Formula, Symmetry, Case, Theory, Remark, Result, measured
Mg3ZnO4, P-43m, at 8 GPa, hybrid DFT (HSE06), -, computed band-gap energy 4.6 eV, -
ordered Ba0.5Sr0.5AgGa3, "Amm2, orthorhombic", -, r²SCAN+D4, -, density of states within about 0.4 eV of the Fermi energy 0.356 states/eV per atom; BaAgGa3–SrAgGa3 mixing energy (I4mm endmembers as reference) 0.722 meV/atom, -
S2 Te1 Zn3, "I-4m2, tetragonal", biaxially strained by +3.6% in the (001) plane, hybrid DFT (HSE06), -, computed lowest direct band-gap energy E_dir 2.215 eV; ΔE vs. the undeformed cell 13.48 meV/atom; mean in-plane stress σ∥ (positive = tensile) 2.625 GPa, -
Be3 Hg2 Se3 Te2, "Cm, monoclinic", -, DFT-PBEsol, -, atomic volume 23 A^3/atom, -
Cl1 F1 Na1, "I4/mmm, tetragonal", -, DFT-PBEsol, -, lowest zone-centre optic mode frequency (negative when imaginary) 65.70 1/cm; mean electronic dielectric constant ε∞ 2.640; directionally averaged long-wavelength refractive index 1.625; double refraction (ne − no) 0.412, -
Mo3 S1 Se3 Te2, "Cm, monoclinic", -, hybrid DFT (HSE06), doubtful: it includes the strain energy of another functional's geometry, MoSSe–MoTeSe mixing energy (Cm endmembers as reference) 1.313 meV/atom, -
ordered Mg0.5Cd1.5Pd3Si, "R3m, rhombohedral", -, r²SCAN+rVV10, doubtful: it includes the strain energy of another functional's geometry, Mg2Pd3Si–Cd2Pd3Si mixing energy (R-3m endmembers as reference) -3.408 meV/atom, -
Ga1 Nb2 P1, "R-3m, rhombohedral", -, DFT (r2SCAN), -, lowest zone-centre optic mode frequency (negative when imaginary) 157.9 1/cm, -
Ba3 O6 Tl2, "I4/mmm, tetragonal", -, MACE-MPA-0 (machine-learned potential), -, E_form -1.9 eV/atom, -
As2 Ba2 Mg2 O1, "I4/mmm, tetragonal", -, r²SCAN0, -, computed lowest direct band-gap energy E_dir 1.919 eV, -
Ag2 O4 U1, "I4/mmm, tetragonal", -, HISS+SOC, doubtful, directionally averaged hole effective mass (harmonic mean) 0.657 m_0, -
ordered Ba1.5Sr0.5GeSe4, "Pm, monoclinic", -, DFT (r2SCAN), -, mean interatomic distance between barium and its 11 nearest neighbouring atoms 3.602 Å; mean interatomic distance between strontium and its 11 nearest neighbouring atoms 3.512 Å, -
Cu2 Hg1 Pb1 S4, "I-42m, tetragonal", -, vdW-DF-C09, -, E_form -0.3 eV/atom, -
ordered CaGe0.5Si0.5N2, "I-4, tetragonal", -, PET-OMAD-S+D3(BJ) (machine-learned potential), without LO-TO splitting, ω_max(Γ) 844 1/cm, -
Ag1 Cu2 Ga1 S4, "I-42m, tetragonal", -, DFT-PBEsol, -, lowest zone-centre optic mode frequency (negative when imaginary) 65.96 1/cm; phonon-limited in-plane resistivity ρab at room temperature 40.40 μΩ·cm; phonon-limited electrical resistivity ρc at room temperature 43.26 μΩ·cm; electron-phonon coupling constant λ 0.412; mean free path of electrons at room temperature 4.718 nm, -
D019 Ni3Sn, -, -, PET-OMAD-S (machine-learned potential), -, atomic volume 12 A^3/atom, volume 12.89 Å³/atom (diffraction)
Na1 O3, "Imm2, orthorhombic", -, MS0, doubtful: it includes the strain energy of another functional's geometry, E_form -0.6 eV/atom, -
ordered BeZnS1.25Se0.75, "R3m, rhombohedral", -, r²SCAN+D3(BJ), doubtful: it includes the strain energy of another functional's geometry, E_form -1.0 eV/atom, -
Ag1 Li2 P1 S2 Se2, "Fmm2, orthorhombic", -, SevenNet-0 (machine-learned potential), -, atomic volume 22 A^3/atom, -
Ag1 Cu1 Si1, "F-43m, cubic", -, SevenNet-l3i5 (machine-learned potential), -, lowest zone-centre optic mode frequency (negative when imaginary) 119.6 1/cm, -
BaMgSbF, P4/nmm, -, DFT-PBEsol, -, C33 48.63 GPa; C44 30.52 GPa; Poisson's ratio (Voigt–Reuss–Hill average) 0.252; longitudinal sound velocity vl (polycrystalline) 3.905 km/s; transverse elastic wave velocity in the polycrystal 2.250 km/s; Debye characteristic temperature from elastic data 253.7 K, -
NaCl-type InTe, -, uniaxially strained by -3% along [111], BLYP, without LO-TO splitting, ω_max(Γ) 61 1/cm, -
Fr3HCl2, P-3m1, -, rMS-RPBEl, -, atomic volume 48 A^3/atom, -
TiSi3O8, C2/m, -, PET-OMAD-S (machine-learned potential), -, atomic volume 8 A^3/atom, -
Rb2PbCd2S4, C2/m, -, HLE17, doubtful, directionally averaged hole effective mass (harmonic mean) 1.480 m_0, -
Al2 Ga3 In1 Sb6, "Pmm2, orthorhombic", -, PET-OMAD-S+D3(BJ) (machine-learned potential), -, compression modulus 52 GPa, -
Lu1 Mn2 O6, "P-31m, trigonal", -, BEEF-vdW, -, density of states within about 0.2 eV of the Fermi energy 0.516 states/eV per atom; spin polarisation of the electronic states near the Fermi level 100 %; largest atomic spin magnetic moment 2.502 μB, -
Bi2 S1 Sn2 Te4, "R3m, rhombohedral", -, DFT (LDA), doubtful: the gap is so narrow that the bands may be inverted, electron effective mass 0.19 m_0, -
HfTaRh2, P-1, -, DFT-PBEsol, -, atomic volume 17 A^3/atom, -
ScBrI2, Cm, -, DFT (LDA), -, G_Hill 3.42 GPa; polycrystalline Young's modulus (Hill) 9.22 GPa; Poisson's ratio (Voigt–Reuss–Hill average) 0.348, -
Bi1 I2 Sb1 Te2, "Pm, monoclinic", -, vdW-DF3-opt2, -, electron effective mass 0.37 m_0, -
AgH3N3C3O3Cl, R3m, -, OFR2, doubtful, directionally averaged hole effective mass (harmonic mean) 8.326 m_0, -